{"compound": "lanthanum iron silicide (LaFeSi3)", "space_group": "I4mm, #107", "method": "WC", "calculated band gap [eV]": 0.0}
{"compound": "Sr-Cd-Bi compound Sr2CdBi2", "space_group": "Cmc21, #36", "method": "HSE", "calculated band gap [eV]": 0.5}
{"compound": "niobium arsenide", "space_group": "P4/nmm, #129", "experimental value": "NbAs (I41md): band gap = 0 eV (a metal, no gap)", "method": "HISS", "calculated band gap [eV]": 0.0}
{"compound": "AlCuSSe", "space_group": "I212121, #24", "method": "HSE", "calculated band gap [eV]": 2.7}
{"compound": "SrGa2S2Se2", "space_group": "Cccm", "method": "LDA", "calculated band gap [eV]": 2.1}
{"compound": "As2BaGeO8", "space_group": "C2/m, #12", "system": "(001) biaxial strain, ε = -3%", "method": "GW (G₀W₀@r2SCAN)", "calculated band gap [eV]": 6.1}
{"compound": "ordered Cd0.25Hg0.5Zn0.25Te0.25S0.75", "space_group": "Cm, #8", "method": "rMS-RPBEl", "calculated band gap [eV]": 0.0}
{"compound": "MgO", "space_group": "Fm-3m", "system": "+1% uniaxial strain along [111]", "experimental value": "unstrained MgO (Fm-3m): band gap = 7.8 eV", "method": "WC", "calculated band gap [eV]": 4.5}
{"compound": "Ag2HgS4Si", "space_group": "Pmn21, #31", "method": "LC-ωPBE", "calculated band gap [eV]": 6.8}
{"compound": "Mn-Ir-Pt-Al compound MnIrPtAl", "space_group": "F-43m, #216", "method": "r2SCAN+rVV10", "calculated band gap [eV]": 0.0}
{"compound": "cesium lithium zinc oxide (CsLiZnO2)", "space_group": "I-4m2, #119", "method": "HSE", "calculated band gap [eV]": 4.1}
{"compound": "AlGeNaO4", "space_group": "I-4, #82", "system": "lattice parameters set to NaGaGeO4 values", "method": "HSE", "calculated band gap [eV]": 5.9}
{"compound": "Au-Pd-Ag-In compound AuPdAgIn", "space_group": "Pmmm, #47", "method": "optB88-vdW", "calculated band gap [eV]": 0.0}
{"compound": "cesium sodium gallium bromide (Cs2NaGaBr6)", "space_group": "Fm-3m, #225", "method": "DD-r2SCANH", "calculated band gap [eV]": 4.1}
{"compound": "ScInGa2N4", "space_group": "P3m1", "method": "HSE", "calculated band gap [eV]": 2.2}
{"compound": "Ba2O7Sb2", "space_group": "Imma, #74", "method": "evGW0@r2SCAN", "calculated band gap [eV]": 3.4}
{"compound": "calcium aluminum telluride (CaAl2Te4)", "space_group": "P4/nbm, #125", "system": "(001) biaxial strain, ε = +0.5%", "method": "HSE", "calculated band gap [eV]": 2.0}
{"compound": "strontium cadmium oxide (Sr2CdO3)", "space_group": "I4/mmm, #139", "method": "HSE", "calculated band gap [eV]": 2.9}
{"compound": "Al3BN2P2", "space_group": "P-4m2, #115", "system": "P = 4 GPa", "method": "HSE", "calculated band gap [eV]": 1.1}
{"compound": "wurtzite HgSe", "space_group": "P63mc", "experimental value": "HgSe (F-43m): band gap = 0.0 eV (zero-gap material)", "method": "CAM-B3LYP", "calculated band gap [eV]": 2.0}
{"compound": "AlB2-type scandium diboride", "space_group": "P6/mmm, #191", "system": "uniaxially strained by -1.5% along [0001]", "experimental value": "unstrained ScB2 (P6/mmm): band gap = 0 eV (a metal, no gap)", "method": "HSE", "calculated band gap [eV]": 0.0}
{"compound": "GaMoO4F", "space_group": "P4/nmm", "method": "HSE12s", "calculated band gap [eV]": 5.0}
{"compound": "rubidium hydrogen selenide", "space_group": "P-1, #2", "method": "DD-RSH-CAM", "calculated band gap [eV]": 5.3}
{"compound": "ordered SnSe0.75Te0.25", "space_group": "R-3m, #166", "system": "(0001) biaxial strain, ε = -0.75%", "method": "WC", "calculated band gap [eV]": 0.0}